First-principles data

[SevenNet-l3i5 (machine-learned potential)] hexagonal Cd4Ga2O7 (space group No. 194): C44 = 15.73 GPa, Poisson's ratio (Hill) = 0.451
[DFT-LDA] cubic AgFe3 (space group No. 221): C44 = 132.5 GPa, largest on-site spin moment = 2.224 μ_B, Poisson's ratio (Hill) = 0.273, longitudinal sound velocity v_l (polycrystalline) = 5.219 km s⁻¹, isotropic aggregate V_S = 2.916 km s⁻¹, elastic-constant Debye temperature T_D = 422.3 K
[PET-MAD-S 1.6 (machine-learned potential)] trigonal Ca2NF (calcium nitride fluoride) (space group No. 164): C44 = 12.09 GPa, Poisson's ratio (Hill) = 0.320, longitudinal sound velocity v_l (polycrystalline) = 6.072 km s⁻¹, isotropic aggregate V_S = 3.123 km s⁻¹, elastic-constant Debye temperature T_D = 417.0 K
[rigid-ion Morse (force field)] Ba2ZrSnO6 (space group P4/mmm): C44 = 89.40 GPa
[MACE-MPA-0 (machine-learned potential)] tetragonal NbN (niobium(III) nitride) (space group No. 109): C44 = 157.7 GPa, Poisson's ratio (Hill) = 0.302, longitudinal sound velocity v_l (polycrystalline) = 8.407 km s⁻¹, isotropic aggregate V_S = 4.477 km s⁻¹, elastic-constant Debye temperature T_D = 669.6 K; vs lab value: NbN (hexagonal epsilon-NbN, P63/mmc): Poisson's ratio 0.272 (ceramic, 300 K, ultrasonic interferometry), longitudinal speed of sound 8.77 km/s (ceramic, 300 K, ultrasonic interferometry), transverse speed of sound 4.91 km/s (ceramic, 300 K, ultrasonic interferometry), Debye temperature 738 K (ceramic, 300 K, from elastic constants, ultrasonic interferometry)
[MACE-MPA-0 (machine-learned potential)] tetragonal HfO8Si2Sn (space group No. 119): C44 = 85.28 GPa
[MACE-MPA-0 (machine-learned potential)] rhombohedral AlInSe3 (space group No. 161): C44 = 16.83 GPa, Poisson's ratio (Hill) = 0.345, longitudinal sound velocity v_l (polycrystalline) = 4.082 km s⁻¹, isotropic aggregate V_S = 1.986 km s⁻¹, elastic-constant Debye temperature T_D = 232.3 K
[GFN1-xTB (tight binding)] Ga5AlAs5Sb (space group P3m1): C44 = 21.35 GPa
[WC] cubic Fe (elemental iron) (space group No. 225) (remark: doubtful): C44 = 263.9 GPa, Poisson's ratio (Hill) = 0.249, longitudinal sound velocity v_l (polycrystalline) = 7.822 km s⁻¹, isotropic aggregate V_S = 4.523 km s⁻¹, elastic-constant Debye temperature T_D = 692.5 K; vs lab value: Fe (Im-3m): Poisson's ratio 0.29 (polycrystal, 295 K), longitudinal speed of sound 5957 m/s (293 K), transverse speed of sound 3.24 km/s (polycrystal, 295 K), Debye temperature 470 K (compiled low-temperature limit)
[MACE-MPA-0 (machine-learned potential)] hexagonal HfNi6V (space group No. 187): C44 = 69.70 GPa, Poisson's ratio (Hill) = 0.314, longitudinal sound velocity v_l (polycrystalline) = 5.469 km s⁻¹, isotropic aggregate V_S = 2.850 km s⁻¹, elastic-constant Debye temperature T_D = 413.9 K
[SevenNet-l3i5 (machine-learned potential)] tetragonal Ba2O6RuSn (space group No. 123): C44 = 76.36 GPa
[PET-MAD-S 1.6 (machine-learned potential)] tetragonal GeSiW (space group No. 107): C44 = 153.7 GPa
[MACE-MPA-0 (machine-learned potential)] tetragonal InLiSe (space group No. 123): C44 = 0.74 GPa, Poisson's ratio (Hill) = 0.361
[GFN1-xTB (tight binding)] wurtzite gallium monoarsenide: C44 = 20.33 GPa, Poisson's ratio (Hill) = 0.279, empirical Vickers hardness estimate = 4.146 GPa, longitudinal sound velocity v_l (polycrystalline) = 4.240 km s⁻¹, isotropic aggregate V_S = 2.346 km s⁻¹, elastic-constant Debye temperature T_D = 269.5 K; vs lab value: GaAs (F-43m): Poisson's ratio 0.25, Knoop hardness 7.35 GPa (50 g load), longitudinal speed of sound 5.09 km/s (298 K), transverse speed of sound 3.35 km/s (300 K); GaAs (zincblende, F-43m): Debye temperature 355 K
[PET-OMat-S (machine-learned potential)] Fe2Co3Ni3 (space group P-4m2): C44 = 138.1 GPa, Poisson's ratio (Hill) = 0.287, longitudinal sound velocity v_l (polycrystalline) = 5.763 km s⁻¹, isotropic aggregate V_S = 3.151 km s⁻¹, elastic-constant Debye temperature T_D = 470.4 K
[r²SCAN] face-centered cubic gold: C44 = 26.54 GPa; vs lab value: C44 45.4 GPa (single crystal, 0 K)